First-principles data

Task: estimate the DFT-PBEsol result for scandium gallium oxide (Sc3GaO6) in P-3m1 (remark: without LO-TO splitting).
Answer: top zone-centre optical mode 669 cm^-1

Task: estimate the DFT-r2SCAN result for Sc2HgSe2Te2 in C2 (remark: without LO-TO splitting).
Answer: top zone-centre optical mode 280 cm^-1

Q: What does PET-OMat-S (machine-learned potential) give for platinum telluride (PtTe5) in P2/m (shear strain of +1.12% between the [010] and [100] directions) (remark: without LO-TO splitting)?
A: The top zone-centre optical mode is 154 cm^-1.

Task: estimate the PET-OMAD-S (machine-learned potential) result for TaV2 intermetallic in Cmcm (remark: without LO-TO splitting).
Answer: top zone-centre optical mode 245 cm^-1

Task: estimate the DFT-r2SCAN result for MoSi2-type AlAu2 (remark: without LO-TO splitting).
Answer: top zone-centre optical mode 193 cm^-1

Experimentally, AgAlO2 (3-layer polytype, R-3m) has a highest zone-centre phonon of 711 cm⁻¹ (powder, Raman).
Q: What does GAM give for silver aluminum oxide (AgAlO2) in P63/mmc (remark: without LO-TO splitting)?
A: The top zone-centre optical mode is 733 cm^-1.

Task: estimate the DFT-HSE06 result for beryllium zinc sulfide (BeZn4S5) in I-4m2 (remark: without LO-TO splitting).
Answer: top zone-centre optical mode 567 cm^-1

Q: What does DFT-r2SCAN give for BiLaO2Cl2 in P4mm (remark: without LO-TO splitting)?
A: The top zone-centre optical mode is 471 cm^-1.

Task: estimate the DFT-PBEsol result for AlGa2BAs4 in R3m (remark: without LO-TO splitting).
Answer: top zone-centre optical mode 631 cm^-1

Q: What does DFT-r2SCAN give for Sr3BaH4As4 in Imm2 (remark: without LO-TO splitting)?
A: The top zone-centre optical mode is 2302 cm^-1.

Task: estimate the MACE-MPA-0 (machine-learned potential) result for TiNbC2 in Pmm2 (on the lattice of WNbC2) (remark: without LO-TO splitting).
Answer: top zone-centre optical mode 559 cm^-1

Task: estimate the rev-vdW-DF2 result for Te2As2S in R-3m (remark: without LO-TO splitting).
Answer: top zone-centre optical mode 223 cm^-1

Task: estimate the DFT-HSE06 result for CaAuHg3 intermetallic in I4mm (with the lattice vectors of CaAuZn3) (remark: without LO-TO splitting).
Answer: top zone-centre optical mode 237 cm^-1

Q: What does DFT (LDA) give for Ba3AsBr3 in Pm-3m (remark: without LO-TO splitting)?
A: The top zone-centre optical mode is 124 cm^-1.

Q: What does DFT-r2SCAN give for sodium silver chloride (Na2AgCl3) in Immm (remark: without LO-TO splitting)?
A: The top zone-centre optical mode is 196 cm^-1.

Task: estimate the DFT-HSE06 result for YMgZnAl intermetallic in F-43m (under 1.5 GPa) (remark: without LO-TO splitting).
Answer: top zone-centre optical mode 267 cm^-1

Q: What does PET-OMAD-S (machine-learned potential) give for CaZn2In intermetallic in P4/mmm (remark: without LO-TO splitting)?
A: The top zone-centre optical mode is 213 cm^-1.

Q: What does GFN1-xTB (tight binding) give for PdCu7 intermetallic in Fm-3m (remark: without LO-TO splitting)?
A: The top zone-centre optical mode is 177 cm^-1.

Q: What does r2SCAN+D4 give for CsIO3 in R3m (remark: without LO-TO splitting)?
A: The top zone-centre optical mode is 766 cm^-1.

Q: What does MACE-MPA-0 (machine-learned potential) give for L12 InNi3 (+2% strain along [110], no Poisson relaxation) (remark: without LO-TO splitting)?
A: The top zone-centre optical mode is 223 cm^-1.

Q: What does DFT-PBEsol give for rubidium palladium sulfide (Rb2PdS2) in Immm (+1% strain along [100], no Poisson relaxation) (remark: without LO-TO splitting)?
A: The top zone-centre optical mode is 316 cm^-1.

Q: What does BEEF-vdW give for strontium osmium oxide (SrOs2O6) in P-31m (remark: doubtful: differences from other cells or methods may come from unequal k-meshes, smearings or other settings; without LO-TO splitting)?
A: The top zone-centre optical mode is 635 cm^-1.

Task: estimate the DFT-PBEsol result for Ga2S2Te in I41md (+3% strain along [100], no Poisson relaxation) (remark: without LO-TO splitting).
Answer: top zone-centre optical mode 370 cm^-1

Q: What does MACE-MPA-0 (machine-learned potential) give for C15 NbCo2 in Fd-3m (+2% biaxial strain in the (001) plane) (remark: without LO-TO splitting)?
A: The top zone-centre optical mode is 300 cm^-1.

Q: What does DFT-PBEsol give for silver cobalt silicide (Ag3Co4Si4) in I-43m (remark: without LO-TO splitting)?
A: The top zone-centre optical mode is 539 cm^-1.

Q: What does DFT-r2SCAN give for Ca2Sr2Sb2S in I4/mmm (with the lattice vectors of Sr2Ca2Bi2S) (remark: without LO-TO splitting)?
A: The top zone-centre optical mode is 393 cm^-1.

Q: What does SevenNet-l3i5 (machine-learned potential) give for α-VIr in Cmmm (-0.5% uniaxial strain along [100]) (remark: doubtful: it relaxed to a cell whose proportions differ from the given one's by over 8%; without LO-TO splitting)?
A: The top zone-centre optical mode is 267 cm^-1.

Task: estimate the DFT-r2SCAN result for calcium manganese oxide (Ca2MnO3) in Immm (remark: without LO-TO splitting).
Answer: top zone-centre optical mode 660 cm^-1

Q: What does DFT-PBEsol give for Ca2AlTaO6 in R-3 (remark: without LO-TO splitting)?
A: The top zone-centre optical mode is 850 cm^-1.

Q: What does rVV10 give for SeOF2 in Pca21 (under 8 GPa) (remark: without LO-TO splitting)?
A: The top zone-centre optical mode is 833 cm^-1.

Task: estimate the SevenNet-0 (machine-learned potential) result for TaNbC2 in R3m (remark: without LO-TO splitting).
Answer: top zone-centre optical mode 649 cm^-1

Task: estimate the DFT-PBEsol result for Ir2SnPb3 intermetallic in Pn-3m (shear strain of +1.5% between the [001] and [110] directions) (remark: doubtful: the k-mesh, or the interpolation on it, may be too coarse; without LO-TO splitting).
Answer: top zone-centre optical mode 141 cm^-1